Simulation summary

[r2SCAN+D3(BJ)] TiNb3Se8 in P-3m1: density = 6.051 g/cm³, mean distance to the nearest neighbour = 2.574 Å, lattice constant a = 6.995 Å, lattice constant c = 6.207 Å, mean distance from the Se site to its 3 nearest neighbours = 2.586 Å
[SevenNet-l3i5 (machine-learned potential)] monoclinic NbAu6Ag in C2/m: volume = 18.0 Å³ per atom
[PBEsol] tetragonal FeSi5 in I4/mcm, (001) biaxial strain, ε = -1%: volume = 12.7 Å³ per atom
[SOGGA] MnCoGe in P63/mmc, -2.25% uniaxial strain along [11-20], other dimensions held: net moment = 0.92 μB per atom [measured: MnCoGe (hexagonal Ni2In-type, P63/mmc): saturation moment per atom = 0.9267 μB (literature measurement)]
[PBEsol] monoclinic Sn2Ge2SeTe3 in Cm, shear strain of +4.5% between the [010] and [001] directions (remark: doubtful: the gap is so narrow that the bands may be crossed or inverted): calculated smallest direct gap = 0.308 eV
[LDA] monoclinic Ca2SOCl2 in C2 (remark: doubtful): hole mass (harmonic mean over directions) = 1.553 m_e
[rev-vdW-DF2] monoclinic PdAgBr6 in C2/m, (001) biaxial strain, ε = +1%: volume = 28.7 Å³ per atom
[PBEsol] monoclinic C5RuSe5 in C2/c: calculated band gap = 1.09 eV
[MACE-MPA-0 (machine-learned potential)] cubic Ba2ScAuS6 in Fm-3m: longitudinal speed of sound in a polycrystal = 4.209 km/s, transverse speed of sound in a polycrystal = 1.974 km/s, elastic Debye temperature = 226.9 K
[MACE-MPA-0 (machine-learned potential)] rhombohedral BaNi3 in R-3m: volume = 20.1 Å³ per atom
[r2SCAN] orthorhombic ReRu3Co2 in Amm2: density of states within about 0.2 eV of the Fermi level = 0.956 states/eV per atom
[r2SCAN] trigonal Ca4TaNbO9 in P3c1: density = 4.726 g/cm³, mean distance to the nearest neighbour = 2.057 Å, lattice constant a = 5.640 Å, lattice constant c = 14.75 Å, mean distance from the Ca site to its first shell of neighbours = 2.356 Å
[PBEsol] orthorhombic Cd4Zn4Se7Te in Pmm2, shear strain of +1.5% between the [001] and [100] directions: mean electron mass = 0.06 electron masses
[r2SCAN0] trigonal TlMgSbBr6 in P-31c (remark: doubtful: it includes the strain energy of another functional's geometry): energy relative to the P312 order = 0.310 meV/atom
[PET-OMat-S (machine-learned potential)] orthorhombic Nb3PbC in Cmcm: energy of formation = -0.18 eV per atom
[r2SCAN+SOC] orthorhombic MoOs3 in Pmmn, (100) biaxial strain, ε = -0.75%: volume = 14.2 Å³ per atom